Computed values

Within r²SCAN, In$_2$GaNaBr$_6$ (R-3, no. 148) (lattice fixed to that of NaGaIn$_2$Cl$_6$) (remark: without LO-TO splitting) is found to have a maximum zone-center phonon frequency (no LO-TO splitting) of 258 cm⁻¹. Within GGA-PBEsol, SnMgPb$_3$Te$_5$ (R3m, no. 160) (remark: without LO-TO splitting) is found to have a maximum zone-center phonon frequency (no LO-TO splitting) of 199 cm⁻¹. Hg$_2$Pb$_4$S$_3$Se$_3$ (C2/m, no. 12) was studied in r²SCAN (remark: without LO-TO splitting), where its maximum zone-center phonon frequency (no LO-TO splitting) equals 202 cm⁻¹. Hg2SnTeSSe (P21) was studied in GGA-PBEsol (remark: without LO-TO splitting), where its maximum zone-center phonon frequency (no LO-TO splitting) equals 285 cm⁻¹. PtCoRuW (Pmmm, no. 47) was studied in GGA-PBEsol (remark: without LO-TO splitting), where its maximum zone-center phonon frequency (no LO-TO splitting) equals 220 cm⁻¹. Within GGA-PBEsol, AlInHg$_2$Br$_4$ (Cm, no. 8) (remark: without LO-TO splitting) is found to have a maximum zone-center phonon frequency (no LO-TO splitting) of 396 cm⁻¹. beryllium telluride (BeTe) (F-43m, no. 216) (-2.25% uniaxial strain parallel to [110]) was studied in GGA-PBEsol (remark: without LO-TO splitting), where its maximum zone-center phonon frequency (no LO-TO splitting) equals 486 cm⁻¹. In experiments on BeTe (F-43m), the highest zone-centre phonon is 461 cm⁻¹ (film, Raman scattering). Within SevenNet-l3i5 (machine-learned potential), HfMgAs$_2$ (R-3m, no. 166) (remark: without LO-TO splitting) is found to have a maximum zone-center phonon frequency (no LO-TO splitting) of 207 cm⁻¹. Within SevenNet-l3i5 (machine-learned potential), CSi3 (P3m1) (remark: doubtful: it relaxed to a cell whose proportions differ from the given one's by over 8%; without LO-TO splitting) is found to have a maximum zone-center phonon frequency (no LO-TO splitting) of 763 cm⁻¹. Zn$_7$S$_3$Te$_4$ (Imm2, no. 44) (shear strain of +4.5% between the [001] and [100] directions) was studied in GGA-PBEsol (remark: without LO-TO splitting), where its maximum zone-center phonon frequency (no LO-TO splitting) equals 322 cm⁻¹. Pt$_4$Zr$_3$Sb$_4$ (I-42m, no. 121) was studied in r²SCAN (remark: without LO-TO splitting), where its maximum zone-center phonon frequency (no LO-TO splitting) equals 232 cm⁻¹. stannous iodide (SnI$_2$) (P3m1, no. 156) (shear strain of +2.25% between the [0001] and [1-100] directions) was studied in rVV10 (remark: without LO-TO splitting), where its maximum zone-center phonon frequency (no LO-TO splitting) equals 143 cm⁻¹. Within r²SCAN, Al$_2$GaP$_3$ (P31m, no. 157) (remark: without LO-TO splitting) is found to have a maximum zone-center phonon frequency (no LO-TO splitting) of 440 cm⁻¹. GaIn$_3$As$_3$P (R3m, no. 160) was studied in r²SCAN (remark: without LO-TO splitting), where its maximum zone-center phonon frequency (no LO-TO splitting) equals 322 cm⁻¹. Sn$_2$Ti$_2$Te$_3$SSe$_4$ (P1, no. 1) was studied in r²SCAN (remark: without LO-TO splitting), where its maximum zone-center phonon frequency (no LO-TO splitting) equals 404 cm⁻¹. Within optB88-vdW, ZnAgPd$_2$ (Fm-3m, no. 225) (at 16 GPa) (remark: without LO-TO splitting) is found to have a maximum zone-center phonon frequency (no LO-TO splitting) of 228 cm⁻¹.